{"formula": "TaNiAl", "sg": "P-6m2, #187", "case": "lattice fixed to that of TaNiGa", "xc": "r2SCAN meta-GGA", "net magnetization [μB per atom]": 0.1}
{"formula": "Ta2IrPtCu2Al2", "sg": "P-4m2, #115", "xc": "DFT (PBEsol)", "formation enthalpy [eV/atom]": -0.4}
{"formula": "A15 Ta3Au", "sg": "Pm-3n, #223", "experimental value": "volume 17.78 Å³/atom (diffraction)", "xc": "HSE12", "atomic volume [Å3/atom]": 18}
{"formula": "CaN2Cl2", "sg": "C2/m", "case": "+1.6% biaxial strain in the (001) plane", "xc": "MACE-MPA-0+D3(BJ) (machine-learned potential)", "min. optical phonon freq. at Γ (imag. as negative) [cm^-1]": 53.00}
{"formula": "Mn2OsSi", "sg": "Pmmm, #47", "case": "ε_biax = +2.4% in the (100) plane", "xc": "DFT-LDA", "remark": "doubtful", "electronic density of states near the Fermi level (within about 0.2 eV) [states/eV per atom]": 0.670, "average vF [10⁵ m/s]": 2.350, "spin polarization near the Fermi level [%]": 68.84, "max. atomic spin moment ms [μB]": 2.485}
{"formula": "ordered Sr0.5Ca0.5F2", "sg": "I41/amd, #141", "xc": "vdW-DF2", "theoretical electronic band gap [eV]": 6.5}
{"formula": "AgAl5", "sg": "P-1, #2", "xc": "SevenNet-l3i5 (machine-learned potential)", "formation enthalpy [eV/atom]": 0.0}
{"formula": "Ta2ZrMoC4", "sg": "Pmmm, #47", "xc": "HISS", "theoretical electronic band gap [eV]": 0.0}
{"formula": "InNi2Sn", "sg": "P4/mmm, #123", "case": "lattice fixed to that of PdNi2Sn", "xc": "DFT-LDA", "electronic density of states near the Fermi level (within about 0.2 eV) [states/eV per atom]": 0.394, "average vF [10⁵ m/s]": 6.647, "max. atomic spin moment ms [μB]": 0.000}
{"formula": "Al5P4As", "sg": "I-4m2", "xc": "r2SCAN meta-GGA", "remark": "without LO-TO splitting", "highest Γ-point phonon frequency [cm^-1]": 480}
{"formula": "BaCdAu2Zn", "sg": "F222, #22", "xc": "SevenNet-l3i5 (machine-learned potential)", "min. optical phonon freq. at Γ (imag. as negative) [cm^-1]": 36.96}
{"formula": "RuPSe", "sg": "P21/c, #14", "case": "under an applied pressure of 12 GPa", "xc": "rev-vdW-DF2", "min. optical phonon freq. at Γ (imag. as negative) [cm^-1]": 137.2}
{"formula": "SrYAl2Ga2", "sg": "Imm2, #44", "xc": "r²SCAN+D3(BJ)", "formation enthalpy [eV/atom]": -0.5}
{"formula": "ZrRhSb", "sg": "F-43m", "case": "+0.5% biaxial strain in the (110) plane", "xc": "SCAN+rVV10", "atomic volume [Å3/atom]": 21}
{"formula": "MgSc2GeO6", "sg": "R-3, #148", "case": "lattice fixed to that of MgY2GeO6", "xc": "G0W0+BSE", "Eb (lowest direct exciton) [eV]": 0.654, "energy of the lowest optically active exciton [eV]": 6.421, "n(589 nm) with excitonic effects": 2.030}
{"formula": "Ta3Nb4", "sg": "I4/mmm, #139", "case": "ε_biax = +1.5% in the (110) plane", "xc": "r2SCAN meta-GGA", "electronic density of states near the Fermi level (within about 0.2 eV) [states/eV per atom]": 1.434, "E_strain [meV per atom]": 4.029, "mean in-plane normal stress in the tension-positive convention [GPa]": 2.276}
{"formula": "FeCuZn6", "sg": "P4/mmm, #123", "xc": "LDA (VWN)", "remark": "not the ground state", "electronic density of states near the Fermi level (within about 0.2 eV) [states/eV per atom]": 0.482, "spin polarization near the Fermi level [%]": -40.81, "max. atomic spin moment ms [μB]": 1.916}
{"formula": "WSn2S2Se4", "sg": "P3m1, #156", "xc": "rVV10", "bulk modulus [GPa]": 38}
{"formula": "GaAlNP", "sg": "R3m, #160", "case": "ε_biax = -1% in the (0001) plane", "xc": "HSE06 hybrid DFT", "E_strain [meV per atom]": 2.376, "mean in-plane normal stress in the tension-positive convention [GPa]": -2.461}
{"formula": "PbHgSnS3", "sg": "P3m1, #156", "xc": "PET-OMat-S (machine-learned potential)", "atomic volume [Å3/atom]": 25}
{"formula": "Sr2CdO3", "sg": "P-3m1, #164", "xc": "r2SCAN meta-GGA", "stiffness matrix element C33 [GPa]": 171.7, "stiffness matrix element C44 [GPa]": 50.34, "Poisson's ratio (Voigt–Reuss–Hill average)": 0.309, "longitudinal sound velocity vl (polycrystalline) [km/s]": 5.369, "polycrystalline transverse sound velocity [km/s]": 2.825, "elastic Debye temperature θD [K]": 375.6}
{"formula": "In3BiTe4", "sg": "I4/mmm, #139", "xc": "r²SCAN+SOC", "remark": "doubtful", "electronic density of states near the Fermi level (within about 0.2 eV) [states/eV per atom]": 0.530}
{"formula": "RuNiCu", "sg": "I4mm, #107", "xc": "rev-vdW-DF2", "atomic volume [Å3/atom]": 12}
{"formula": "TiVMo2O6", "sg": "R3, #146", "case": "ε_biax = +3.6% in the (0001) plane", "xc": "r2SCAN meta-GGA", "remark": "doubtful: the cells may be in different spin or electronic states, so their differences needn't come from the stated change", "atomic volume [Å3/atom]": 11}
{"formula": "ordered Cs0.2Rb0.8I0.8Cl0.2", "sg": "Immm, #71", "xc": "optB88-vdW", "remark": "doubtful: it includes the strain energy of another functional's geometry", "mixing enthalpy with respect to Immm CsRb4I5 and Immm CsRb4Cl5 [meV per atom]": 12.23}
{"formula": "LiNbO3-type MgTiO3", "experimental value": "MgTiO3 (R-3): band gap 3.7 eV (298 K)", "xc": "HSE06 hybrid DFT", "theoretical electronic band gap [eV]": 5.2}
{"formula": "Lu4S3O4", "sg": "Amm2", "xc": "optB88-vdW", "remark": "doubtful: it includes the strain energy of another functional's geometry", "formation enthalpy [eV/atom]": -3.1}
{"formula": "TiPdGe", "sg": "Pnma, #62", "xc": "DFT (PBEsol)", "formation enthalpy [eV/atom]": -0.8}
{"formula": "Zr2N", "sg": "I41/amd, #141", "xc": "WC", "remark": "doubtful: it includes the strain energy of another functional's geometry", "formation enthalpy [eV/atom]": -1.5}
{"formula": "ordered LaSn0.25Ge0.75", "sg": "Cm, #8", "xc": "LAK", "remark": "doubtful: it includes the strain energy of another functional's geometry", "formation enthalpy [eV/atom]": -0.8}
{"formula": "Mg2TaN3", "sg": "Cmc21, #36", "xc": "PET-MAD-S 1.6 (machine-learned potential)", "atomic volume [Å3/atom]": 13}
{"formula": "ordered Ga0.2Al0.8P", "sg": "I-4, #82", "xc": "r2SCAN meta-GGA", "remark": "without LO-TO splitting", "highest Γ-point phonon frequency [cm^-1]": 441}